rev-vdW-DF2 run on K2Pt3Ga [R-3m] finished: magnetization M = 0.0 Bohr magnetons per atom
r2SCANh run on TiVF6 [R-3, No. 148] finished: largest site-resolved magnetic moment = 2.13 Bohr magnetons, magnetization = 0.31 T, energy change from FM to the most stable non-FM ordering = 1 meV per magnetic atom
GGA-PBE run on Mn2Hf3Ta2O13 [Cm, No. 8] finished: V/N = 14 Å^3/atom
r2SCAN meta-GGA run on VMn3B4 [Pm] finished: V/N = 9 Å^3/atom
r2SCAN meta-GGA run on half-Heusler lithium zinc arsenide [F-43m, No. 216] finished: V/N = 17 Å^3/atom
HSE06 hybrid DFT run on LiBi2SbO6 [P2/c, No. 13] finished: V/N = 15 Å^3/atom
HSE06 hybrid DFT run on SrCe4O9 [I-4, No. 82] finished: calculated bandgap energy = 3.6 eV
r2SCAN meta-GGA run on C15 ZrV2 finished: ΔE_f = 0.1 eV atom⁻¹
r2SCAN meta-GGA run on LuY3H6 [F-43m] finished: largest site-resolved magnetic moment = 0.13 Bohr magnetons, magnetization = 0.11 T, absolute DOS spin polarization at E_F = 18 %, energy change from FM to the most stable non-FM ordering = 351 meV per magnetic atom
r2SCAN meta-GGA run on Ba3ZnO4 [R-3c, No. 167] finished: ΔE_f = -2.5 eV atom⁻¹
GGA-PBE run on NaHP2O6 [P-1] finished: ΔE_f = -2.0 eV atom⁻¹
r2SCAN meta-GGA run on BaEuBe2Si2 [P-3m1, No. 164] finished: V/N = 22 Å^3/atom
r2SCAN meta-GGA run on TiNbN2 [I41/amd] finished: V/N = 10 Å^3/atom
HSE06 hybrid DFT run on GaGeTe [R-3m] finished: calculated bandgap energy = 0.5 eV
PBE force theorem, Monte Carlo run on MnNi2Pt [P4/mmm, No. 123], transition: Curie finished: force-theorem Curie point = 741 K
DD-r2SCANH with spin-orbit coupling run on antiperovskite potassium auride oxide finished: calculated bandgap energy = 2.1 eV
GGA-PBE run on V12Ga [I4/m] finished: V/N = 14 Å^3/atom
r2SCAN meta-GGA run on RbScO2 [R-3m, No. 166] finished: ΔE_f = -2.9 eV atom⁻¹
GGA-PBE run on Yb5As2Te [I4/mcm] finished: volumetric mass density = 8.78 g/cm3, cohesive energy per atom = 3.16 eV atom⁻¹, DOS(E_F) = 0.43 per eV per atom
GGA-PBE run on KI (potassium iodide) [Fm-3m, No. 225] finished: V/N = 46 Å^3/atom [experiment: volume 44.09 Å³/atom (diffraction)]
r2SCAN+rVV10 run on ZnIn2P2 [Cm, No. 8] finished: magnetization M = 0.0 Bohr magnetons per atom
r2SCAN meta-GGA run on CoF3 (cobalt(III) fluoride) [C2/c, No. 15] finished: E_AFM − E_FM at the same geometry = -170.8 meV per magnetic atom, Δ(E_AFM − E_FM) per +1% volumetric strain = -3.20 meV per magnetic atom, ratio of local moment magnitudes in the ferromagnetic state to those in the antiferromagnetic state = 1.03
r2SCAN meta-GGA run on K2PdRhF6 [P4/m, No. 83] finished: largest site-resolved magnetic moment = 1.01 Bohr magnetons, magnetization = 0.00 T, absolute DOS spin polarization at E_F = 0.0 %, energy change from FM to the most stable non-FM ordering = -62 meV per magnetic atom
r2SCAN meta-GGA run on ScIrAl [Pnma, No. 62] finished: K_0 = 146 GPa